Calculated properties

compound; space group; system; expt.; theory; calculated E_gap [eV]
Ni₂SnCuIn₂; P6̄m2; -; -; DFT-HSE06; 0.00
MgCoSn; P4/nmm; on the lattice of MgCoGe; -; WC; 0.00
RaSr₂Hg₆As₆; P3̄1m; on the lattice of RaSr2Cd6As6; -; MS0; 0.00
Al₄BAs₄Sb; R3m; -; -; TM; 0.00
XeC₂O₄F₂; C2/m; -1.5% biaxial strain in the (100) plane; -; HSE06+D3(BJ); 5.50
Y2Se3; P-3m1; -; -; MS0; 1.73
HgZn4Te5; R3m; +2% uniaxial strain along [0001]; -; DFT-PBEsol; 0.30
C2Cl4N3P; Cmcm; at 1 GPa; -; GW (G0W0 from PBEsol); 5.82
Mn2IrCo2PdGa2; Pmmm; -; -; DFT-PBEsol; 0.00
Ca₂PbO₃; P3̄m1; -; -; DFT-HSE06; 3.06
Pb₂GeO₄; I4/mmm; at 16 GPa; -; r2SCANh; 2.48
chalcopyrite AgGaSe2; I-42d; +2.25% shear strain between [110] and [001]; unstrained AgGaSe2 (I-42d): band gap 1.83 eV; TASK; 1.50
PtBiS; P213; -; -; BEEF-vdW; 0.00
CdSnO3; R-3c; +2% biaxial strain in the (0001) plane; unstrained CdSnO3 (Pnma): optical gap 3.0 eV (at an unstated temperature); LAK; 1.56
CoPtGeSi; Pmc2₁; -; -; DFT-r2SCAN; 0.00
ScInAl₂N₄; P3m1; -1% uniaxial strain along [0001]; -; PBE0; 3.64
V6WFe; Amm2; -0.5% biaxial strain in the (001) plane; -; HISS; 0.00
SrZnTi₂N₄; P4mm; -; -; r2SCAN-L; 0.26
In₃Ga₄AlAs₈; Pm; -; -; evGW0@r2SCAN; 0.80
Mg2Si2SbPAs2; P1; -; -; DFT-HSE06; 1.50
HfTaGe; P4/nmm; at 2.5 GPa; -; DFT (LDA); 0.00
NiIr₅; Cmmm; +2% biaxial strain in the (001) plane; -; SCAN+rVV10; 0.00
TaW₃Se₈; Pmm2; -; -; DFT-r2SCAN; 0.00
IrNi₃SiGe; P6̄m2; -; -; DFT-HSE06; 0.00